Benchmark for Na2Mn2O3 (P43212)

Lattice constant a: calculated: PBE+U 6.49 Å | expt.: 6.42 Å (293 K, diffraction)
Lattice constant c: calculated: PBE+U 9.449 Å | expt.: 9.476 Å (293 K, diffraction)
Volume: calculated: PBE+U 14.21 Å³/atom; r2SCAN+U 13.47 Å³/atom | expt.: 13.95 Å³/atom (293 K, diffraction)